At the r2SCAN meta-GGA level, rhombohedral ZnRh₂Ba₂ (R3̄m, No. 166) shows a volume of 33.2 Å3/atom.
According to HSE06 hybrid DFT, rhombohedral Sn₃Ge₁₂Si (R3m, No. 160) ((0001) in-plane biaxial strain of +0.8%) has an E(ε) − E(0) of 1.636 meV atom⁻¹ and a direction-averaged in-plane stress σ_ip (positive for tension) of 1.255 GPa.
At the HSE06 hybrid DFT level, monoclinic ZnMg₂PbSe₄ (Pm, No. 6) shows a theoretical minimum direct band gap of 2.477 eV.
According to rev-vdW-DF2, cubic Ga₂Ir (Fm3̄m, No. 225) has a DOS within ~0.2 eV of E_F of 0.433 states/eV per atom and a ⟨v_F⟩ of 8.631 10⁵ m/s.
According to HSE06+D3, cubic krypton (Kr) (Im3̄m, No. 229) (under an applied pressure of 4 GPa) has a theoretical minimum direct band gap of 8.994 eV. In the lab, Kr (solid, Fm-3m) at ambient pressure shows a band gap of 11.7 eV.
According to mBEEF, orthorhombic CdMg₃RbP₃ (Pmm2, No. 25) (cell parameters taken from CsMg₃CdP₃) (remark: doubtful) has a harmonic average of the effective mass of holes over crystal directions of 1.004 m_e.
According to HSE06 hybrid DFT, tetragonal Pb₂PtLaSi (I4mm, No. 107) has a DOS within ~0.2 eV of E_F of 0.255 states/eV per atom.
At the r2SCAN meta-GGA level, CuSnSb2 (I-42d) shows a volume of 29.5 Å3/atom.
According to DFT (PBEsol), trigonal MgSr₂Te₃ (P3̄m1, No. 164) (P3m1 ordered phase, 33% dissimilar pairs) has an energy relative to the P3̄m1 ordering with 33% unlike pairs of 0.000 meV atom⁻¹.
At the MACE-MPA-0 (machine-learned potential) level, orthorhombic TaYN₂O (Pmc2₁, No. 26) (under an applied pressure of 10 GPa) shows a volume of 12.2 Å3/atom.
At the DFT-LDA level, rhombohedral CrLaS₃ (R3̄, No. 148) shows a net magnetic moment μ of 0.00 μB/atom.
According to DFT (PBEsol), monoclinic Mg₃Pb₃S₂Se₄ (Cm, No. 8) has an effective mass of electrons of 0.56 m_e.
According to GFN1-xTB (tight binding), fcc tin has an elastic Debye temperature θ_D of 346.9 K. Experiment gives Sn (white, I41/amd) a Debye temperature of 189 K.
According to r2SCAN meta-GGA, monoclinic Co₂Ni₃ (C2/c, No. 15) has a volumetric mass density of 9.216 g/cm3, a mean nearest-neighbour (NN) spacing of 2.444 Å, an a-axis length of 8.376 Å, a b of 4.305 Å, a lattice parameter c of 6.344 Å and an angle between the a and c axes of the conventional cell of 112.1 deg. Experiment gives Co0.4Ni0.6 (alloy, Fm-3m) a density of 9 g/cm³ (film, electrodeposited).
At the PET-OMat-S+D3(BJ) (machine-learned potential) level, monoclinic C₅H₅NO₃S (P2₁/c, No. 14) (under an applied pressure of 2 GPa) (remark: without LO-TO splitting) shows a maximum zone-center phonon frequency (no LO-TO splitting) of 3228 cm-1.
At the HSE06 hybrid DFT level, trigonal NiSrTeO₆ (P312, No. 149) shows a volume of 13.1 Å3/atom.
According to DFT-LDA, hexagonal AuHf₄GeC₂ (P6̄m2, No. 187) (remark: doubtful: it includes the strain energy of another functional's geometry) has a formation enthalpy of -0.85 eV atom⁻¹.
According to r2SCAN meta-GGA, monoclinic indium niobate (InNbO₄) (Cc, No. 9) has a volume of 12.2 Å3/atom. In experiments on InNbO4 (P2/c), the volume is 11.96 Å³/atom (diffraction).
According to PET-OMat-S (machine-learned potential), Be4CdSnS6 (P2/m) (remark: doubtful: it relaxed to a cell whose proportions differ from the given one's by over 8%) has a volume of 16.6 Å3/atom.
According to HSE06 hybrid DFT, rhombohedral Ni₃Pt₂Co₃ (R3̄m, No. 166) (remark: doubtful: the cell isn't fully relaxed) has a theoretical E_gap of 0.00 eV.
According to DFT (PBEsol), rhombohedral InAlMgGeO₆ (R3, No. 146) has a formation enthalpy of -2.31 eV atom⁻¹.
According to DFT-LDA, orthorhombic HgIn₄Te₃ (Fmmm, No. 69) has a theoretical E_gap of 0.00 eV.
At the PBEsol+SOC level, trigonal V₂SnS₅Te (P3m1, No. 156) ((0001) in-plane biaxial strain of +1.5%) shows a DOS within ~0.2 eV of E_F of 0.494 states/eV per atom, a largest on-site spin moment of 0.725 μ_B and a magnitude of the largest atomic orbital magnetic moment of 0.023 μ_B.
At the DFT (PBEsol) level, monoclinic NbBi₂KO₆ (C2/m, No. 12) shows a theoretical E_gap of 2.85 eV.
At the PET-OMat-S (machine-learned potential) level, tetragonal Ga₂Cr₅Ti (P4̄m2, No. 115) ([100] axis strained uniaxially by +1.5%) shows a volume of 12.9 Å3/atom.
According to DFT (PBEsol), tetragonal IrLa₂O₅ (I4/m, No. 87) (under an applied pressure of 5 GPa) has a DOS within ~0.4 eV of E_F of 0.546 states/eV per atom.
At the LAK level, Lu2TeS (P63/mmc) (remark: doubtful: it includes the strain energy of another functional's geometry) shows an energy relative to the R3̄m phase of -44.88 meV atom⁻¹.
According to HSE06 hybrid DFT, trigonal Cd₂Pb₂SSe₃ (P3m1, No. 156) has an effective mass of electrons of 0.38 m_e.
At the HSE06+D3 level, orthorhombic carbon dioxide (CO₂) (Pnma, No. 62) (under an applied pressure of 3 GPa) shows a theoretical minimum direct band gap of 8.693 eV.
According to rVV10, monoclinic C₃H₅AuFN (P2₁/m, No. 11) has a formation enthalpy of -0.25 eV atom⁻¹.
At the DFT (PBEsol) level, monoclinic Sn₂Zn₄Te₃Se₃ (C2/m, No. 12) shows a volume of 25.5 Å3/atom.
At the PET-OMAD-S (machine-learned potential) level, CaAu2Se2 (P-3m1) shows a single-crystal elastic constant C44 of 6.95 GPa, a Voigt-Reuss-Hill Poisson ratio ν_VRH of 0.356, a polycrystalline P-wave velocity of 2.918 km/s, a polycrystalline transverse sound velocity of 1.380 km/s and an elastic Debye temperature θ_D of 161.1 K.